## trigonal InGaAs₂ in #156, -0.75% biaxial strain in the (11-20) plane
PET-OMat-S+D3(BJ) (machine-learned potential) results
remark: without LO-TO splitting
top optical phonon: 246 cm⁻¹

## orthorhombic HfNbN₂ in #59
PET-OMat-S (machine-learned potential) results
remark: without LO-TO splitting
top optical phonon: 641 cm⁻¹

## 4H-Si
DFT-PBEsol results
remark: without LO-TO splitting
top optical phonon: 506 cm⁻¹
lab value: Si (diamond, Fd-3m): highest zone-centre phonon 521 cm⁻¹ (Raman scattering)

## rock-salt SnC
PW91 results
remark: without LO-TO splitting
top optical phonon: 180 cm⁻¹

## SnMoS4 in P-6m2
vdW-DF-C09 results
remark: without LO-TO splitting
top optical phonon: 421 cm⁻¹

## CdI₂, free-standing 2D crystal
DFT-PBEsol results
remark: without LO-TO splitting
top optical phonon: 147 cm⁻¹

## tetragonal CaHfNi₂C₂ in #115
PET-OMat-S (machine-learned potential) results
remark: without LO-TO splitting
top optical phonon: 848 cm⁻¹

## alpha-Ti in P63/mmc
DFT-r2SCAN results
remark: without LO-TO splitting
top optical phonon: 170 cm⁻¹

## Sn2GeSeTe2 in P-3m1
PET-OMAD-S (machine-learned potential) results
remark: without LO-TO splitting
top optical phonon: 150 cm⁻¹

## tetragonal Mg₂PbP₂ in #115
DFT-PBE results
remark: without LO-TO splitting
top optical phonon: 255 cm⁻¹

## Al2B3Sb5 in R3m
PET-OMat-S (machine-learned potential) results
remark: without LO-TO splitting
top optical phonon: 569 cm⁻¹

## monoclinic GeZn₂O₃ in #5
MACE-MPA-0 (machine-learned potential) results
remark: without LO-TO splitting
top optical phonon: 600 cm⁻¹

## cubic perovskite SrTiO₃, +1.6% uniaxial strain along [111], other dimensions held
PET-OMAD-S (machine-learned potential) results
remark: without LO-TO splitting
top optical phonon: 513 cm⁻¹
lab value: unstrained SrTiO3 (cubic perovskite, Pm-3m): highest zone-centre phonon 544 cm⁻¹ (single crystal, 300 K, infrared ellipsometry)

## trigonal Ga₄Te₂SeS in #156, +2.4% biaxial strain in the (0001) plane
PET-MAD-S 1.6+D3(BJ) (machine-learned potential) results
remark: without LO-TO splitting
top optical phonon: 300 cm⁻¹

## MgGeN2 in R3m
BLYP results
remark: without LO-TO splitting
top optical phonon: 746 cm⁻¹

## tetragonal PbSrHf₂O₆ in #99
DFT-PBE results
remark: doubtful; without LO-TO splitting
top optical phonon: 742 cm⁻¹

## tetragonal Ba₂FeTaO₆ in #123
CHGNet 0.3.0 (machine-learned potential) results
remark: not the ground state; without LO-TO splitting
top optical phonon: 616 cm⁻¹

## Ga3AlN2P2 in Cmm2, +3.6% biaxial strain in the (001) plane, other dimensions held
MACE-MPA-0 (machine-learned potential) results
remark: without LO-TO splitting
top optical phonon: 418 cm⁻¹

## tetragonal Sr₂TiCoO₆ in #123
CHGNet 0.3.0 (machine-learned potential) results
remark: without LO-TO splitting
top optical phonon: 604 cm⁻¹

## zinc-blende CdS, +0.75% uniaxial strain along [111]
PET-OMat-S (machine-learned potential) results
remark: without LO-TO splitting
top optical phonon: 216 cm⁻¹
lab value: CdS (F-43m): highest zone-centre phonon 246 cm⁻¹ (film, 4.1 nm, 100 K, in situ resonant Raman)

## cubic ZnCd₃Te₄ in #215, -2.4% uniaxial strain along [110]
DFT-PBE results
remark: without LO-TO splitting
top optical phonon: 200 cm⁻¹

## cubic In₄SbAs₃ in #215
PET-OMAD-S (machine-learned potential) results
remark: without LO-TO splitting
top optical phonon: 204 cm⁻¹

## rhombohedral Sb₂STe₂ in #160, +1% biaxial strain in the (0001) plane
PET-MAD-S 1.6+D3(BJ) (machine-learned potential) results
remark: without LO-TO splitting
top optical phonon: 231 cm⁻¹

## β-Si3N4 in P63/m, +0.75% biaxial strain in the (11-20) plane
DFT-PBEsol results
remark: without LO-TO splitting
top optical phonon: 1028 cm⁻¹
lab value: unstrained Si3N4 (P63/m): highest zone-centre phonon 1047 cm⁻¹ (Raman)

## orthorhombic In₄TeSe₂S in #42
DFT-PBEsol results
remark: without LO-TO splitting
top optical phonon: 288 cm⁻¹

## tetragonal CdHg₄S₅ in #119
DFT-PBE results
remark: without LO-TO splitting
top optical phonon: 257 cm⁻¹

## tetragonal Ba₂ZrTiO₆ in #107, on the lattice of Pb2ZrTiO6
DFT-PBE results
remark: without LO-TO splitting
top optical phonon: 779 cm⁻¹

## cubic MnS in #225
DFT-PBE results
remark: not the ground state; without LO-TO splitting
top optical phonon: 204 cm⁻¹
lab value: MnS (rock salt, Fm-3m): highest zone-centre phonon 185 cm⁻¹ (infrared reflectance)

## tetragonal FeCoNi₂ in #119
MACE-MPA-0 (machine-learned potential) results
remark: without LO-TO splitting
top optical phonon: 247 cm⁻¹

## Na2HCl in R-3m
PBEsol+D3(BJ) results
remark: without LO-TO splitting
top optical phonon: 706 cm⁻¹

## MgS in P3m1, +1% biaxial strain in the (0001) plane
DFT-r2SCAN results
remark: without LO-TO splitting
top optical phonon: 419 cm⁻¹
lab value: unstrained MgS (Fm-3m): highest zone-centre phonon 240 cm⁻¹ (infrared spectroscopy)

## Al₂SeS, free-standing 2D crystal, +1% biaxial strain in its plane
revPBE results
remark: without LO-TO splitting
top optical phonon: 456 cm⁻¹